DFT results

compound & symmetry & case & theory & result & observed \\
\hline
CaSnO3 & Pnma & - & r2SCAN & mass density 5.55 g/cm³; energy relative to the most stable decomposition products -23 meV atom⁻¹; cohesive energy 5.25 eV/atom & density = 5.572 g/cm³ (perovskite type, X-ray cell volume) \\
MgCdZn2Te4 & I-42m & (001) surface & r2SCAN & E$_{surf}$ 0.37 J/m² & - \\
4H-barium manganese trioxide & - & - & r2SCAN+U & maximum local magnetic moment 2.56 Bohr magnetons; magnetization 0.00 T; energy of the lowest non-ferromagnetic order relative to the ferromagnetic state -56 meV per magnetic atom & BaMnO3 (P63cm): ordered moment = 1.31 μB (for Mn, at 1.7 K, by neutron diffraction, on a powder) \\
thallic sulfide (Tl$_{2}$S$_{3}$) & Cc, No. 9 & - & r2SCAN+rVV10 & magnetic moment 0.00 μB per atom & - \\
K$_{2}$Cu(CO$_{3}$)$_{2}$ & Fdd2, No. 43 & - & r2SCAN+rVV10 & V/N 13.6 Å3/atom & volume = 14.11 Å³/atom (diffraction) \\
Li$_{2}$SrSiS$_{4}$(110) & I-42m, No. 121 & - & r2SCAN & E$_{surf}$ 0.57 J/m² & - \\
MoPd8 & I4/mmm & (411) surface & r2SCAN & E$_{surf}$ 1.81 J/m² & - \\
Mn$_{3}$Si$_{2}$Se$_{6}$ & P-31c, No. 163 & transition: Curie & HSE06 fit to orders & θ$_{CW}$ (HSE06, fit to magnetic configurations) -189 K & - \\
ruthenium tetraboride (RuB$_{4}$) & Pmmn, No. 59 & (120) surface plane & r2SCAN & E$_{surf}$ 2.42 J/m² & - \\
NaInTe2 & I4/mcm & - & HSE06 & calculated E$_{gap}$ 1.41 eV & - \\
ordered Sr$_{0.8}$Ca$_{0.2}$Cl$_{2}$ & I4/m, No. 87 & - & the RPA on formation and cohesion (on r2SCAN's orbitals) & RPA formation energy -2.82 eV/atom; RPA atomization energy per atom 4.11 eV/atom & - \\
trisodium oxybromide (Na$_{3}$OBr) & Pm-3m, No. 221 & (210) surface plane & r2SCAN & E$_{surf}$ 0.60 J/m² & - \\
AgCuZnGeTe$_{4}$(101) & I-4, No. 82 & - & r2SCAN+rVV10 & E$_{surf}$ 0.49 J/m² & - \\
Nb$_{4}$AlC$_{2}$ & Cmcm, No. 63 & - & r2SCAN & heat of formation -0.55 eV/atom & - \\
wolframite-type nickel(II) tungstate & - & start: r²SCAN & spin-polarised G₀W₀@r2SCAN (with r2SCAN+U's spin-orbit coupling added) & fundamental gap from one-shot GW on top of r2SCAN with SOC included 3.44 eV; energy separation between spin-up and spin-down conduction band minima from single-shot GW on r2SCAN with SOC 0.00 eV; position of the lowest empty d state relative to the CBM from r²SCAN-based G₀W₀ with spin-orbit coupling 0.00 eV & - \\
Ti4FeSb2 & I4/mcm & - & r2SCAN & V/N 18.6 Å3/atom & - \\